DFT results

## LiSr<sub>3</sub>Tl (space group Cmcm, orthorhombic)
DFT (PBEsol) results
net moment: 0.00 μB/atom

## Sr<sub>3</sub>FeSi<sub>2</sub>O<sub>8</sub> (space group Pmc2<sub>1</sub>, orthorhombic)
r²SCAN+U results
density: 4.19 g/cm³
energy above competing phases: 107 meV/atom

## kappa-aluminium oxide(120)
DFT (r2SCAN) results
surface energy: 1.85 J/m2
observed: Al2O3 (phase not stated): mean surface energy = 0.905 J/m² (polycrystal)

## CdIn<sub>2</sub>Se<sub>4</sub> (cadmium indium selenide) (space group P-42m, tetragonal)
hybrid DFT (HSE06) results
calculated least direct gap: 1.82 eV
calculated band gap with spin-orbit coupling: 1.69 eV
observed: smallest direct gap = 1.72 eV (photocurrent spectral response in a photoelectrochemical cell), band gap = 1.55 eV (α, indirect, photoconductivity)

## YbTe (space group Fm-3m)
DFT (r2SCAN) results
energy of formation: -1.83 eV/atom

## SrCdGa (space group C2/m)
DFT (r2SCAN) results
energy of formation: -0.47 eV/atom

## GaV<sub>4</sub>S<sub>8</sub> (space group F-43m, cubic)
time-dependent r²SCAN results
main peak of electron energy loss by TDDFT: 22.4 eV

## LiFeSi (space group Pmmn, orthorhombic), no spin
DFT (r2SCAN) results
volume: 12.6 Å³/atom